First-principles data

1. AgNO2 (space group Imm2, No. 44), neutral nitrogen vacancy defect (Vac(N)), 32-atom supercell: HSE06@PBE computed maximum gap around the Fermi energy 1.847 eV, computed energy separation between the highest filled and lowest empty states 1.847 eV, total magnetization of the cell 1 μ_B, maximum spin magnetic moment on a single atom 0.303 μ_B
2. HfTiS4 (space group Pc), neutral Ti-on-Hf antisite, 24-atom cell: HSE computed maximum gap around the Fermi energy 1.293 eV, computed energy separation between the highest filled and lowest empty states 1.293 eV
3. WSSe (space group P3m1, No. 156): rev-vdW-DF2 computed maximum gap around the Fermi energy 0.740 eV, computed energy separation between the highest filled and lowest empty states 0.740 eV [experiment: WSSe (P3m1): optical gap 1.84 eV (film, 1 layer, photoluminescence band centre)]
4. O3-CrKS2, neutral sulfur vacancy defect (Vac(S)), 28-atom supercell: GGA-PBE computed maximum gap around the Fermi energy 0.638 eV, computed energy separation between the highest filled and lowest empty states 0.000 eV
5. β-ZrNCl: PBE+D3(BJ) computed maximum gap around the Fermi energy 1.761 eV, computed energy separation between the highest filled and lowest empty states 1.761 eV [experiment: band gap 3.0 eV]
6. beta-Si3N4 (space group P63/m), neutral N vacancy (site 2 of 2), 28-atom cell: WC (remark: doubtful) computed maximum gap around the Fermi energy 0.973 eV [experiment: undoped Si3N4 (amorphous): band gap 5.0 eV (approximate value)]
7. ordered InP0.2As0.8 (space group Cm, No. 8): r²SCAN computed maximum gap around the Fermi energy 0.251 eV, computed energy separation between the highest filled and lowest empty states 0.251 eV
8. BaSi6N8 (space group Imm2, No. 44), carbon at the nitrogen position (C(N)) (site 1 of 3), C doping level: 12.5%: HSE06@PBE computed maximum gap around the Fermi energy 1.920 eV, computed energy separation between the highest filled and lowest empty states 1.455 eV, total magnetization of the cell 1 μ_B, maximum spin magnetic moment on a single atom 0.214 μ_B
9. Ti2ZrBa3O9 (space group Amm2, No. 38): HSE computed maximum gap around the Fermi energy 4.107 eV, computed energy separation between the highest filled and lowest empty states 4.107 eV
10. ordered GaSe0.5S0.5 (space group P-6m2, No. 187), neutral native gallium interstitial (Ga(i)), 32-atom supercell: DFT-LDA computed maximum gap around the Fermi energy 0.880 eV, computed energy separation between the highest filled and lowest empty states 0.000 eV
11. Ge2SiN4 (space group Imma, No. 74): HSE06@PBE computed maximum gap around the Fermi energy 3.446 eV, computed energy separation between the highest filled and lowest empty states 3.446 eV
12. Si: r²SCAN computed maximum gap around the Fermi energy 0.779 eV, computed energy separation between the highest filled and lowest empty states 0.779 eV [experiment: band gap 1.12 eV (diamond structure)]
13. HfGeO4 (space group Cmmm, No. 65), neutral hafnium vacancy defect (Vac(Hf)), 48-atom supercell: HSEsol computed maximum gap around the Fermi energy 1.550 eV, computed energy separation between the highest filled and lowest empty states 0.000 eV, total magnetization of the cell 4 μ_B, maximum spin magnetic moment on a single atom 0.765 μ_B
14. delafossite AlCuO2 (space group R-3m, No. 166), +0.8% biaxial strain in the (0001) plane: PBE+U+D3(BJ) computed maximum gap around the Fermi energy 2.206 eV, computed energy separation between the highest filled and lowest empty states 2.206 eV
15. Al4BAs5 (space group Cm, No. 8), neutral arsenic vacancy defect (Vac(As)) (site 3 of 5), 30-atom supercell: HSE computed maximum gap around the Fermi energy 0.445 eV, computed energy separation between the highest filled and lowest empty states 0.000 eV
16. Cr2O3 (space group R-3c, No. 167): GGA-PBEsol computed maximum gap around the Fermi energy 1.391 eV, computed energy separation between the highest filled and lowest empty states 1.391 eV [experiment: band gap 3.5 eV (eskolaite)]
17. ordered Al0.75In0.25Sb (space group P-43m, No. 215), neutral aluminum-on-indium antisite defect (Al(In)), 32-atom supercell: HSE06@PBE computed maximum gap around the Fermi energy 1.538 eV, computed energy separation between the highest filled and lowest empty states 1.538 eV
18. LiCuO (space group C2/m), neutral O vacancy (next to 3 Cu and 1 Li), 24-atom cell: HSE computed maximum gap around the Fermi energy 2.504 eV, computed energy separation between the highest filled and lowest empty states 2.504 eV
19. Ti3SrBa2O9 (space group Pm, No. 6), neutral oxygen vacancy defect (Vac(O)) (site 1 of 9), 30-atom supercell: HSE (remark: doubtful: the moment doesn't fit the electron count, so bands are partly filled on this k-mesh) computed maximum gap around the Fermi energy 2.081 eV, computed energy separation between the highest filled and lowest empty states 0.000 eV, total magnetization of the cell 1.5 μ_B, maximum spin magnetic moment on a single atom 0.220 μ_B
20. Bi3SbS6, neutral sulfur vacancy defect (Vac(S)) (site 3 of 6) in a sheet, 30-atom supercell: PBE0@PBE computed maximum gap around the Fermi energy 2.108 eV, computed energy separation between the highest filled and lowest empty states 2.108 eV
21. TiZrSr2O6 (space group I4/m, No. 87): TPSS computed maximum gap around the Fermi energy 2.741 eV, computed energy separation between the highest filled and lowest empty states 2.741 eV
22. Zr2HfGeO8 (space group I-4), N substituting for O (3-fold site), 1 in 16: HSE06@PBE (remark: doubtful) computed maximum gap around the Fermi energy 2.765 eV
23. Na3CuO2 (space group Ibam): DFT-LDA computed maximum gap around the Fermi energy 1.093 eV, computed energy separation between the highest filled and lowest empty states 1.093 eV
24. TaCu3Se3S (space group R3m, No. 160): r²SCAN computed maximum gap around the Fermi energy 1.816 eV, computed energy separation between the highest filled and lowest empty states 1.816 eV
25. Zn4GeSi3N8 (space group P-4), Mg substituting for Zn (site 3 of 3), 1 in 8: mBJ computed maximum gap around the Fermi energy 3.954 eV, computed energy separation between the highest filled and lowest empty states 3.954 eV
26. Zn2CdMgO4 (space group Pm, No. 6): TPSS computed maximum gap around the Fermi energy 0.814 eV, computed energy separation between the highest filled and lowest empty states 0.814 eV
27. VAlC2 (space group P6_3mc, No. 186), lead at the aluminum position (Pb(Al)), 1/8 substitution: DFT-LDA computed maximum gap around the Fermi energy 0.537 eV, computed energy separation between the highest filled and lowest empty states 0.000 eV
28. GaAlSr6N6 (space group P-6, No. 174): PBE0 computed maximum gap around the Fermi energy 2.128 eV, computed energy separation between the highest filled and lowest empty states 2.128 eV
29. Ge2Si (space group F222, No. 22), -1% biaxial strain in the (110) plane ({100} of the parent cubic lattice): HSE03 computed maximum gap around the Fermi energy 0.786 eV, computed energy separation between the highest filled and lowest empty states 0.786 eV
30. ordered Cd0.8Hg0.2S (space group Cm, No. 8), chlorine at the sulfur position (Cl(S)) (site 3 of 5), 1/15 substitution: r²SCAN computed maximum gap around the Fermi energy 0.517 eV, computed energy separation between the highest filled and lowest empty states 0.000 eV
31. phoenicochroite (Pb2CrO5), neutral chromium-on-lead antisite defect (Cr(Pb)) (5-fold site), 32-atom supercell: HSE (remark: doubtful) computed maximum gap around the Fermi energy 1.955 eV [experiment: Pb2CrO5 (C2/m): band gap 2.2 eV (film, spectral photoconductivity)]
32. spinel In2ZnO4 (space group Fd-3m, No. 227), neutral indium vacancy defect (Vac(In)), 28-atom supercell: HSEsol computed maximum gap around the Fermi energy 0.744 eV, computed energy separation between the highest filled and lowest empty states 0.000 eV, total magnetization of the cell 3 μ_B, maximum spin magnetic moment on a single atom 0.437 μ_B